Co3 Lu1 (R-3m, No. 166) by RPBE -> net magnetic moment μ 0.95 μB/atom
Br1 Cu1 Se3 (Pmna, No. 53) by AM05, Reuss's bound, as under hydrostatic pressure -> bulk elastic modulus 12 GPa
Ge2 Os1 (C2/m, No. 12) by PBE0 -> unit-cell parameter a 8.983 Å, lattice constant b 3.080 Å, lattice constant c 7.691 Å, lattice angle β 119.22 degrees
Ba3NiSb2O9 (P63mc) by B3LYP -> unit-cell parameter a 5.870 Å, lattice constant c 14.470 Å; vs measured: a = 5.837, c = 14.392 Å (diffraction)
green phase BaSm2CuO5 by r2SCAN+U (remark: 4f levels left out) -> computed direct gap Eg^dir 2.14 eV
Ba1 F4 Mg1 (Cmc2_1, No. 36) by r2SCAN0 -> elastic modulus C33 105 GPa, elastic modulus C44 26.6 GPa, elastic modulus C66 34.2 GPa
H2 Mg7 O16 Si4 (C2, No. 5) by DFT-r2SCAN -> average volume per atom 9.3 Å3/atom; vs measured: H2 Mg7 O16 Si4 (Pmma): volume 9.28 Å³/atom (diffraction)
Cs2KMnF6 (Fm-3m) by DFT-r2SCAN -> shear modulus of a randomly oriented polycrystal 18.7 GPa, Young's modulus (isotropic average) 48.5 GPa, isotropic Poisson ratio ν 0.294